DFT results

With r²SCAN, we obtain for MnWB (space group Cmcm) a volume per atom of 11.5 A^3/atom.

With r²SCAN, we obtain for Sn2SrSe5 (space group P2_1/m) a volume per atom of 28.3 A^3/atom.

With r²SCAN, we obtain for Ti3Sb (space group Pm-3n) a volume per atom of 17.9 A^3/atom. When Ti3Sb (Pm-3n) is measured, the volume is 17.76 Å³/atom (diffraction).

Calculations on HfZnP (space group P21/m) with r2SCAN+rVV10 yield a volume per atom of 16.8 A^3/atom.

With r²SCAN, we obtain for GaTi2SiN5 (space group P4/nmm) a volume per atom of 10.6 A^3/atom.

Calculations on Bi4Pd3Rh2 (space group Pmmn) with r2SCAN+rVV10 yield a volume per atom of 20.6 A^3/atom.

Calculations on BiZn2RhO5 (space group Cmcm) with r2SCAN+rVV10 yield a volume per atom of 12.2 A^3/atom.

Calculations on FeSbO4 (space group I41md) with r2SCAN+U+rVV10 yield a volume per atom of 11.0 A^3/atom.

Calculations on titanium monoxide (TiO) (space group Pm-3m) (NM calculation) with r2SCAN+U yield a volume per atom of 11.2 A^3/atom. In experiments on TiO (Fm-3m), the volume is 9.89 Å³/atom (diffraction).

Calculations on La2V5Sb3 (space group P4mm) with r2SCAN+rVV10 yield a volume per atom of 22.4 A^3/atom.

With r²SCAN, we obtain for WVC2 (space group P6_3/mmc) (NM calculation) a volume per atom of 9.6 A^3/atom.

Calculations on TiPt2Ge (space group Cmcm) with r²SCAN yield a volume per atom of 15.4 A^3/atom.

Calculations on Fe8Nb3Zr (space group P3m1) with r²SCAN yield a volume per atom of 14.0 A^3/atom.

With r²SCAN, we obtain for Co3Mg3Sc2 (space group P-3m1) a volume per atom of 17.5 A^3/atom.

With r²SCAN, we obtain for TiSc2SrS6 (space group P2_1/c) a volume per atom of 21.7 A^3/atom.

Calculations on LiMn3V2Te6 (space group P-31m) with r2SCAN+rVV10 yield a volume per atom of 23.3 A^3/atom.

Calculations on MnCdGeO4 (space group Pnma) with r2SCAN+U+rVV10 yield a volume per atom of 12.9 A^3/atom.

Calculations on Ti3WO8 (space group Pm) with r2SCAN+U yield a volume per atom of 10.8 A^3/atom.

With r²SCAN, we obtain for Y4CoSi2 (space group C2/m) a volume per atom of 23.4 A^3/atom.

Calculations on SnMg3P2Se2 (space group Pmc2_1) with r²SCAN yield a volume per atom of 25.6 A^3/atom.

With r²SCAN, we obtain for Rh3ScO6 (space group Pc) a volume per atom of 10.4 A^3/atom.

With r²SCAN, we obtain for LuNaGe (space group Pnma) a volume per atom of 25.3 A^3/atom.

Calculations on CaFeO5As (space group P2_12_12_1) with r2SCAN+U yield a volume per atom of 12.6 A^3/atom.

Calculations on NiSi2O5 (space group C2/c) with r2SCAN+U yield a volume per atom of 10.6 A^3/atom.